r2SCAN predicts that Ti2IrPdSi4 (Pm, #6) (+1.5% biaxial strain in the (001) plane) has a volume per atom of 14.6 Å3/atom.

r2SCAN predicts that RhAl2 (Fm-3m, #225) has a volume per atom of 16.6 Å3/atom.

PET-OMAD-S+D3(BJ) (machine-learned potential) gives Ta2O5 (Pmm2) (+3% biaxial strain in the (100) plane) a volume per atom of 12.9 Å3/atom. Experiment gives unstrained Ta2O5 (Pmmm) a volume of 12.73 Å³/atom (diffraction).

TPSS gives PtPdGeSi (P2_1/m, #11) (-1% biaxial strain in the (100) plane) a volume per atom of 15.5 Å3/atom.

optB88-vdW predicts that ordered MoS1.5Se0.5 (P3m1, #156) has a volume per atom of 19.0 Å3/atom.

EAM (force field) gives Fe2NiCu2 (Immm, #71) a volume per atom of 11.7 Å3/atom.

PBEsol gives Sr2InVO6 (P4/mmm, #123) a volume per atom of 12.7 Å3/atom.

PBEsol predicts that galena (PbS) (Fm-3m, #225) has a volume per atom of 25.8 Å3/atom. Experimentally, it has a volume of 26.06 Å³/atom (250 K, diffraction).

PBE+D3(BJ) predicts that WS3 (P4/nmm, #129) has a volume per atom of 28.3 Å3/atom.

PBEsol gives Ni3Cu3Sn2 (R3m) (at 4.5 GPa) a volume per atom of 12.7 Å3/atom.

r2SCAN gives Cu3Au-type TaIr3 (+2.25% biaxial strain in the (001) plane) a volume per atom of 15.3 Å3/atom. Experimentally, unstrained TaIr3 (Pm-3m) has a volume of 14.67 Å³/atom (diffraction).

PBE+D3(BJ) gives ordered Sn0.5Ge0.5Se2 (P2/m, #10) (-1.5% biaxial strain in the (100) plane) a volume per atom of 23.5 Å3/atom.

PBE gives CdZnSnO4 (Pmma, #51) (-0.8% biaxial strain in the (001) plane) a volume per atom of 13.3 Å3/atom.

LDA gives HgTe (P3221) (+0.5% biaxial strain in the (0001) plane) (remark: doubtful: it relaxed to a cell whose proportions differ from the given one's by over 8%) a volume per atom of 26.7 Å3/atom. In experiments on unstrained HgTe (F-43m), the volume is 34.01 Å³/atom (diffraction).

PBEsol predicts that alpha-cristobalite GeO2 (+2.4% biaxial strain in the (001) plane) has a volume per atom of 15.4 Å3/atom. When unstrained GeO2 (P42/mnm) is measured, the volume is 9.26 Å³/atom (diffraction).

PBEsol gives ordered InSb0.75As0.25 (P-43m, #215) a volume per atom of 33.0 Å3/atom.